Computed values

MoSr23Si7PO8 (space group Pm, no. 6) was studied in DFT-HSE06, where its calculated energy band gap equals 0.54 eV. Within DFT-HSE06, YAl3C3 (space group R3m) is found to have a calculated energy band gap of 1.26 eV. RbB4CN3 (space group Cmcm, no. 63) (start: r²SCAN) was studied in GW (G0W0@r²SCAN), where its calculated energy band gap equals 2.88 eV. Within r²SCAN+rVV10, TeO3 (space group Pnma, no. 62) is found to have a calculated energy band gap of 1.98 eV. As measured, TeO3 (VF3-type rhombohedral (phase I, beta-TeO3), R-3c) has a band gap of 3.25 eV (powder). CuLi2GeS4 (space group I-42m, no. 121) was studied in DFT-HSE06, where its calculated energy band gap equals 0.66 eV. Within DFT-HSE06, ScBiSrBaO6 (space group I-4, no. 82) is found to have a calculated energy band gap of 3.52 eV. B2S3 (space group Cm, no. 8) was studied in vdW-DF3-opt2, where its calculated energy band gap equals 1.76 eV. In the lab, B2S3 (phase not stated) shows a band gap of 3.7 eV. Within r²SCAN+rVV10, In3Te2Se (space group I4/mmm, no. 139) is found to have a calculated energy band gap of 0.00 eV. Al27BeC20As (space group Cm, no. 8) was studied in G0W0 with spin-orbit coupling, where its calculated energy band gap equals 1.65 eV. Within GW (G0W0@r²SCAN), chalcopyrite GaLiTe2 (space group I-42d, no. 122) (start: r²SCAN) is found to have a calculated energy band gap of 2.95 eV. In the lab, it shows a band gap of 2.41 eV. Zn2SbN3 (space group Imm2) was studied in DFT-HSE06, where its calculated energy band gap equals 0.96 eV. Experimentally, Zn2SbN3 (alloy, P63mc) has a band gap of 1.55 eV (film, 4.25 K, near-band-edge photoluminescence). Within DFT-HSE06, Ga6Ca4O13 (space group I-43m, no. 217) is found to have a calculated energy band gap of 4.81 eV.